DFT results

- antimony pentoxide (Sb2O5) in C2/c: r2SCAN+rVV10 calculated band gap 1.41 eV; vs observed: Sb2O5 (phase not stated): band gap 3.0 eV (anodic passive film on the metal)
- α-magnesium pyrovanadate: HSE06 hybrid DFT calculated band gap 4.91 eV
- NiGe2O6 in Pnnm: r2SCAN meta-GGA calculated band gap 0.73 eV
- Sc4Zr2Nb4GeC8 in P2/m: revTPSS calculated band gap 0.00 eV
- lead pyrovanadate (Pb2V2O7) in C2/m: G0W0 with spin-orbit coupling calculated band gap 3.90 eV
- Cs4Ta3VN8 in P-4: HSE06 hybrid DFT calculated band gap 2.40 eV
- Ca2Zn2As2Te in R-3m, start: HSE06: GW (G0W0 from HSE06) calculated band gap 1.66 eV
- Ba7Ca16BeBr48 in Cm: r2SCAN0 calculated band gap 6.45 eV
- Rb8Pd3PtGe4O16 in P-4: HSE06 hybrid DFT calculated band gap 1.28 eV
- Nd2SeS2 in Pnma: HSE06+D3 (remark: 4f levels left out) calculated band gap 1.08 eV
- Th3Ni3Sb4 in I-43d: HSE06 hybrid DFT calculated band gap 1.01 eV
- Li12Nb2Sb2O15(O2) in Cm: HSE06 hybrid DFT calculated band gap 5.18 eV
- ScAlW3O12 in P213: HSE06 hybrid DFT calculated band gap 5.86 eV
- Ag12Cd12Ga11CmTe36 in Cm: HSE06 hybrid DFT calculated band gap 0.84 eV
- LaBiGeO6 in P312: HSE06 hybrid DFT calculated band gap 3.60 eV
- BaGe(BO3)2 in R-3: r2SCAN+rVV10 calculated band gap 4.97 eV
- Ag2CdSnS4 in I-4: r2SCAN+rVV10 calculated band gap 0.77 eV
- Cu2MgGeO4 in P2/c: r2SCAN meta-GGA calculated band gap 1.43 eV
- KTlIn6Ga4O16 in P2/m: HSE06 hybrid DFT calculated band gap 2.22 eV
- Fe5Pt4Ge in P4/m: r2SCAN meta-GGA calculated band gap 0.00 eV
- zirconium nickel tin (ZrNiSn) in Pnma: HSE06 hybrid DFT calculated band gap 0.00 eV; vs observed: ZrNiSn (half-Heusler, F-43m): band gap 0.45 eV (single crystal, optical reflectivity with Kramers-Kronig analysis)
- CaSnSe2 in P4/mmm: HSE06 hybrid DFT calculated band gap 0.00 eV
- Bi4Ge5O14(CO4) in Pm: r2SCANh calculated band gap 4.42 eV
- Ag2Cd2P3S9 in C2: HSE06 hybrid DFT calculated band gap 2.87 eV